Li2O (Fm-3m): theory against experiment

Electronic dielectric constant
- calculated, r2SCAN+D3(BJ)-ATM: 2.733
- calculated, r2SCAN meta-GGA: 2.74
- calculated, r2SCAN shifted to the HSE06 gap: 2.6
- calculated, AM05: 2.88
- calculated, DFT (PBE): 2.924
- calculated, r2SCAN+D4: 2.734
- calculated, HSE06 hybrid DFT: 2.69
- calculated, DFT (PBEsol): 2.956
- calculated, r2SCANh: 2.68
- calculated, BLYP: 2.766
- calculated, HSE06, on the structure from r2SCAN: 2.69
- calculated, DFT-LDA: 2.921
- calculated, r2SCAN+D3(BJ): 2.731
- calculated, HSE06, on the structure from r2SCAN+rVV10: 2.69
- measured: 2.68 (infrared reflectivity)

Volume
- calculated, PBE0: 7.94 Å³/atom
- calculated, optB86b-vdW: 8.13 Å³/atom
- calculated, SevenNet-l3i5 (machine-learned potential): 8.395 Å³/atom
- calculated, MACE-MPA-0+D3(BJ) (machine-learned potential): 7.96 Å³/atom
- calculated, PET-OMATPES (a learned potential that was trained on r2SCAN), at its own relaxed structure and not DFT's: 7.92 Å³/atom
- calculated, DFT (PBEsol): 8.035 Å³/atom
- calculated, PET-MAD (a learned potential that was trained on r2SCAN), at its own relaxed structure and not DFT's: 7.97 Å³/atom
- calculated, r2SCAN meta-GGA: 7.97 Å³/atom
- calculated, optB88-vdW: 8.229 Å³/atom
- calculated, DFT-LDA: 7.602 Å³/atom
- calculated, BEEF-vdW: 8.255 Å³/atom
- calculated, PET-OMat-S (machine-learned potential): 8.254 Å³/atom
- calculated, PBEsol, at 300 K with vibrations, on the crystal relaxed again in that: 8.29 Å³/atom
- calculated, SevenNet-0 (machine-learned potential): 8.428 Å³/atom
- measured: 8.23 Å³/atom (diffraction)
- measured: 8.22 Å³/atom (diffraction)